Task: estimate the MACE-MPA-0 (machine-learned potential) result for Ni (space group Im-3m) (remark: doubtful: the cell is unstable against strain in DFT).
Answer: C11 181.5 GPa, C12 219.6 GPa and C44 159.0 GPa

Q: What does DFT-PBE give for monoclinic Cu₃Zn₇ (space group No. 5) (at the lattice parameters of Au₇Cu₃)?
A: The average nearest-neighbor distance is 2.733 Å and the ⟨d_NN⟩ (Zn site, 12-fold coordination) is 2.881 Å.

Q: What does DFT-PBE give for HfW2N3 (space group P-3m1) (at 8 GPa)?
A: The DOS within ~0.2 eV of E_F is 0.404 states/eV per atom.

Task: estimate the r2SCAN+rVV10 result for TiO2 (space group P42/nmc).
Answer: theoretical minimum direct band gap 2.908 eV
When TiO2 (anatase, I41/amd) is measured, the smallest direct gap is 3.5 eV.

Task: estimate the DFT-PBEsol result for orthorhombic Zr₂PbBaO₆ (space group No. 25) (uniaxial strain ∥ [001]: +1.6%, transverse dimensions constant).
Answer: theoretical minimum direct band gap 3.553 eV

Q: What does DFT-PBE give for TiSiO4 (space group P-421m)?
A: The theoretical minimum direct band gap is 1.617 eV.

Task: estimate the SevenNet-l3i5 (machine-learned potential) result for alpha-cristobalite SiO2 (space group P41212) (+2% uniaxial strain along [001]).
Answer: strain energy 0.879 meV per atom and stress along the uniaxial loading direction (positive for tension) 0.918 GPa

Q: What does DFT-PBE give for a sheet of TaSeS?
A: The DOS within ~0.2 eV of E_F is 0.805 states/eV per atom and the in-plane ⟨Y_2D⟩ is 95.27 N/m.

Q: What does DFT-PBE give for rock-salt silicon carbide (space group No. 225) (remark: doubtful)?
A: The energy difference ΔE with respect to the Pmma phase is -35.61 meV per atom.

Task: estimate the DFT (r2SCAN) result for K6TiMn2F18 (space group P-3m1).
Answer: net magnetization 0.22 μ_B/atom

Q: What does DFT-PBEsol give for SrHfBi2Sb4 (space group P4/mmm) (+3% biaxial strain in the (001) plane, other dimensions held) (remark: doubtful)?
A: The N(E_F) is 0.556 states/eV per atom.

Task: estimate the RPBE result for hexagonal gallium phosphide.
Answer: ΔE_f -0.42 eV atom⁻¹
As measured, GaP (F-43m) has a formation enthalpy of -103.2 kJ/mol (298 K, tin solution calorimetry).

Q: What does GFN1-xTB (tight binding) give for Bi5SbSe4Te5 (space group Cm)?
A: The V/N is 28.2 Å^3/atom.

Q: What does DFT-PBEsol give for orthorhombic PtPdTe₂ (space group No. 47) (uniaxial strain ∥ [001]: -1.5%)?
A: The DOS within ~0.2 eV of E_F is 0.155 states/eV per atom, the mean Fermi speed is 5.973 10⁵ m/s and the strain energy is 1.035 meV per atom.

Task: estimate the PBE+U result for monoclinic lithium metavanadate (space group No. 15).
Answer: V/N 12.3 Å^3/atom

Task: estimate the PET-MAD-S 1.6 (machine-learned potential) result for monoclinic VTi₂CN₂ (space group No. 5) (C2 ordered phase).
Answer: transverse wave speed c_T in a polycrystalline solid 5.344 km s⁻¹ and elastic-constant Debye temperature T_D 836.0 K

Q: What does PBE+U give for trigonal Ru₂Fe₂Co₂O₉ (space group No. 165)?
A: The length of lattice vector a is 5.138 Å and the c-axis length is 13.83 Å.

Task: estimate the MACE-MPA-0 (machine-learned potential) result for alpha-Ti3Au (space group Pm-3m).
Answer: longitudinal acoustic velocity (polycrystalline average) 4.405 km s⁻¹, transverse wave speed c_T in a polycrystalline solid 1.533 km s⁻¹ and elastic-constant Debye temperature T_D 202.5 K

Task: estimate the DFT (LDA) result for rhombohedral BiSbSe₃ (space group No. 160).
Answer: minimum optical phonon frequency ω_min at the Γ point (imaginary modes negative) 52.73 cm^-1

Task: estimate the DFT (r2SCAN) result for trigonal Mo₃Nb₂HfN₆ (space group No. 156) (uniaxial strain ∥ [1-100]: +1.5%).
Answer: average lateral strain -0.403 %

Task: estimate the r2SCAN+rVV10 result for trigonal Hf₃TaSe₂Te₆ (space group No. 156).
Answer: theoretical band-gap energy 0.00 eV

Task: estimate the MACE-MPA-0 (machine-learned potential) result for rhombohedral Nb₂Na₂O₃Se₃ (space group No. 146) (remark: without LO-TO splitting).
Answer: top zone-centre optical mode 532 cm^-1

Task: estimate the TPSS result for trigonal lanthanum yttrium oxide (space group No. 156) ((0001)-plane biaxial strain: +2.4%).
Answer: effective mass of electrons 0.99 m_e

Task: estimate the DFT-PBE result for trigonal ordered Cd₀.₂₅Hg₀.₂₅Zn₀.₅S (space group No. 156).
Answer: directional harmonic mean hole mass ⟨1/m_h*⟩⁻¹ 0.300 m_e, G_Hill 21.74 GPa, Hill Young's modulus E_H 58.02 GPa, C11 84.81 GPa and C12 43.76 GPa